First-principles data

crystal & space group & case & theory & remark & result & observed \\
\hline
cubic perovskite barium metastannate & - & - & DFT-HSE06 & - & computed minimum direct band gap 3.037 eV & smallest direct gap = 3.1 eV (cubic perovskite, single crystal, optical transmission) \\
AlIn2P2As & I-4m2 & - & DFT-PBEsol & - & ΔH$_{f}$ -0.30 eV per atom & - \\
NiAs-type chromium monoantimonide & - & - & DFT-r2SCAN & - & magnetization M 1.54 Bohr magnetons per atom & - \\
orthorhombic In$_{3}$Ag$_{12}$Au & Pmmm & -0.8% uniaxial strain parallel to [010] & DFT-r2SCAN & - & unit-cell parameter a 4.190 Å; lattice parameter b 5.866 Å; c-axis length 11.77 Å; D$_{calc}$ 10.54 g cm⁻³; mean NN distance 2.914 Å; shortest Ag–X distance (X in the first shell) 2.889 Å & - \\
WMoSe4 & P-6m2 & +1.2% biaxial strain in the (0001) plane & PET-OMAD-S+D3(BJ) (machine-learned potential) & - & lowest zone-center optical phonon frequency (negative if imaginary) 31.69 cm^-1 & - \\
chalcopyrite copper thiogallate & - & - & PET-MAD-S 1.6 (machine-learned potential) & - & cell volume per atom 18.6 Å^3/atom & volume = 18.75 Å³/atom (diffraction) \\
Ruddlesden-Popper Mo$_{2}$Sr$_{3}$O$_{7}$ & I4/mmm & - & DFT-PBE & - & ΔH$_{f}$ -2.46 eV per atom & - \\
BiAlSe3 & R3c & - & DFT-r2SCAN & - & average electron effective mass 0.49 m_e & - \\
trigonal AsBrMn2 & No. 156 & at 2 GPa & r²SCAN+rVV10 & - & electronic density of states at the Fermi level N(E$_{F}$) 0.303 states/eV per atom; Fermi velocity averaged over the Fermi surface 2.032 10⁵ m/s; maximum site-projected spin moment 3.947 μ_B & - \\
NaNbO3 & Pm-3m & - & DFT-r2SCAN & - & ΔH$_{f}$ -2.77 eV per atom & NaNbO3 (orthorhombic, Pbcm): formation enthalpy = -1287 kJ/mol (298 K) \\
monoclinic MoWS$_{3}$Se & Cm & +0.75% (100) biaxial strain & SevenNet-0+D3(BJ) (machine-learned potential) & - & cell volume per atom 18.0 Å^3/atom & - \\
tetragonal BAlN$_{2}$ & P4/mmm & - & DFT-r2SCAN & doubtful & density of states within about 0.2 eV of the Fermi energy 0.052 states/eV per atom & - \\
TiSi2GeO8 & P-1 & at 12 GPa & DFT-PBEsol & - & directionally averaged hole effective mass (harmonic mean) 1.407 m_e & - \\
rock salt cadmium monosulfide & - & - & MACE-MPA-0 (machine-learned potential) & - & compression modulus 71 GPa & CdS (P63mc): bulk modulus = 62 GPa \\
orthorhombic CuK$_{2}$Sb & Cmcm & +2% biaxial strain parallel to (001), zero out-of-plane strain & DFT-r2SCAN & - & average electron effective mass 0.43 m_e & - \\
hafnium(IV) selenide (HfSe$_{2}$) & - & isolated sheet & DFT-HSE06 & - & electron affinity (EA) 4.78 eV & - \\
cubic FeAl$_{3}$La$_{4}$O$_{12}$ & Im$\bar{3}$m & - & DFT-PBE & - & D$_{calc}$ 6.617 g cm⁻³; mean NN distance 2.059 Å & - \\
wurtzite SiGe & P6$_{3}$mc & - & DFT-PBE & - & compression modulus 74 GPa & - \\
orthorhombic VNbTi$_{2}$Se$_{8}$ & Pmmm & - & DFT-r2SCAN & - & computed band gap E$_{g}$ 0.00 eV & - \\
monoclinic GeSi$_{2}$O$_{6}$ & C2 & - & DFT-PBEsol & doubtful: it includes the strain energy of another functional's geometry & ΔH$_{f}$ -2.38 eV per atom & - \\
cubic CsSnBr3 & Pm-3m & +2% uniaxial strain along [110] & PET-OMat-S (machine-learned potential) & - & lowest zone-center optical phonon frequency (negative if imaginary) -27.34 cm^-1 & - \\
Pb4C3Ge & P-43m & - & DFT-PBE & - & density of states within about 0.2 eV of the Fermi energy 0.194 states/eV per atom & - \\
SrBaRhO4 & I4mm & - & revPBE & doubtful & density of states within about 0.2 eV of the Fermi energy 0.562 states/eV per atom; spin polarization near the Fermi level -24.65 %; maximum site-projected spin moment 0.429 μ_B & - \\
SiSn & R-3m & - & PBE+D3 & without LO-TO splitting & ω$_{max}$(Γ) 441 cm^-1 & - \\
hexagonal SnMn$_{3}$O$_{8}$ & P6$_{3}$mc & - & PBE+U & - & maximum site-projected spin moment 3.180 μ_B & - \\
Mg2GeZnS4 & P4mm, #99 & - & DFT-PBEsol & - & density of states within about 0.2 eV of the Fermi energy 0.050 states/eV per atom & - \\
trigonal BiCs$_{3}$SbI$_{9}$ & P3m1 & - & DFT-r2SCAN & doubtful: it includes the strain energy of another functional's geometry & ΔH$_{f}$ -1.22 eV per atom & - \\
monoclinic CoIr$_{2}$Ru & C2/m & -1.6% (001) biaxial strain & BLYP & - & computed band gap E$_{g}$ 0.00 eV & - \\
tetragonal lead(II) titanate & - & +1.2% uniaxial strain parallel to [100] & DFT-PBE & - & computed band gap E$_{g}$ 1.92 eV & - \\
MgZnO2 & P3m1 & at 15 GPa & DFT-PBE & - & cell volume per atom 11.1 Å^3/atom & - \\
hexagonal MoTiN$_{2}$ & P$\bar{6}$m2 & - & DFT-PBE & - & density of states within about 0.2 eV of the Fermi energy 0.333 states/eV per atom; Fermi velocity averaged over the Fermi surface 2.085 10⁵ m/s & - \\
Ti3MoN2 & Imm2 & +1.5% uniaxial strain along [010] & MS2 & - & density of states within about 0.2 eV of the Fermi energy 0.708 states/eV per atom & - \\